δ-CsI3Pb / GGA-PBEsol / a-axis lattice constant: 10.43 Å / cell parameter along the b axis: 4.764 Å / cell length c: 17.65 Å / calculated density: 5.461 g/cm^3 / ⟨d_NN⟩: 3.293 Å / shortest I–neighbor distance in the first coordination shell: 3.079 Å [experimental value: a = 10.455, b = 4.801, c = 17.773 Å (powder X-ray diffraction, on the paper's own axes)]
Sn6As3I2Cl [C2/m], at 0.5 GPa / GGA-PBE / a-axis lattice constant: 7.454 Å / cell parameter along the b axis: 12.93 Å / cell length c: 7.906 Å / calculated density: 5.634 g/cm^3 / ⟨d_NN⟩: 3.013 Å
GdIn7K2 [Cmcm, No. 63] / PBE+U / a-axis lattice constant: 4.994 Å / cell parameter along the b axis: 11.98 Å / cell length c: 20.05 Å
Hf2V [P-3m1, No. 164], (0001) biaxial strain, ε = +1% / GGA-PBE / a-axis lattice constant: 3.175 Å / cell length c: 13.68 Å / calculated density: 11.34 g/cm^3 / ⟨d_NN⟩: 2.801 Å / shortest Hf–neighbor distance in the first coordination shell: 2.845 Å / longest Hf–neighbour distance in the first coordination sphere: 3.178 Å